Q: What does DFT-HSE06 give for orthorhombic Nb2S5 [Pmma, #51]?
A: The calculated bandgap energy is 0.00 eV.

Task: estimate the DFT-PBEsol result for tetragonal La3Si2 [P4/mbm, #127] (in the Pu3Si2 lattice).
Answer: DOS within ~0.2 eV of EF 1.054 states/eV per atom

Task: estimate the CHGNet 0.3.0+D3(BJ) (machine-learned potential) result for urea (CH4N2O) [P-421m] (at 4 GPa) (remark: without LO-TO splitting).
Answer: highest-frequency Γ mode without LO–TO splitting 3431 1/cm
In experiments on CH4N2O (P-421m), the highest zone-centre phonon is 3453 cm⁻¹ (film, FTIR transmission).

Task: estimate the rVV10 result for triclinic C4H5N3O5 [P-1, #2].
Answer: unit-cell parameter a 6.236 angstrom, cell parameter along the b axis 6.868 angstrom, cell parameter along the c axis 8.129 angstrom, density ρ 1.804 g/cm³ and mean nearest-neighbor separation 1.150 angstrom
When it is measured, a = 6.302, b = 6.923, c = 8.233 Å (single crystal, 170 K, single-crystal X-ray diffraction, on the paper's own axes).

Q: What does SevenNet-0 (machine-learned potential) give for tetragonal ordered Sr0.5Ca0.5Co4Sn2 [I422, #97] (remark: without LO-TO splitting)?
A: The highest-frequency Γ mode without LO–TO splitting is 226 1/cm.

Task: estimate the DFT-PBEsol result for tetragonal UPS [P4/nmm, #129].
Answer: shear sound speed (polycrystalline) 2.718 km/s and Debye temperature from elastic constants 343.8 K
In the lab, it shows a Debye temperature of 267 K (single crystal, calorimetric, low-temperature heat capacity).

Q: What does DFT-HSE06 give for tetragonal TiZnPb2 [P4/mmm, #123]?
A: The lowest optical phonon frequency at Γ (imaginary shown as negative) is -35.63 1/cm.

Task: estimate the SevenNet-0 (machine-learned potential) result for orthorhombic LaNi3PtAl6 [Amm2, #38].
Answer: ΔEf -0.74 eV per atom

Task: estimate the rVV10 result for cubic Rb2LiSbF6 [Fm-3m, #225].
Answer: volume per atom 16.0 A^3/atom

Q: What does N12 give for monoclinic ordered Sn0.25Si0.75S2 [C2, #5]?
A: The electron effective mass is 0.68 m_0.

Q: What does DFT (LDA) give for trigonal ZrTiSnS6 [P3m1, #156] (remark: doubtful: it includes the strain energy of another functional's geometry)?
A: The ΔEf is -1.19 eV per atom.

Task: estimate the Stillinger-Weber (force field) result for HgCdSeTe [P-4m2] (remark: without LO-TO splitting).
Answer: highest-frequency Γ mode without LO–TO splitting 237 1/cm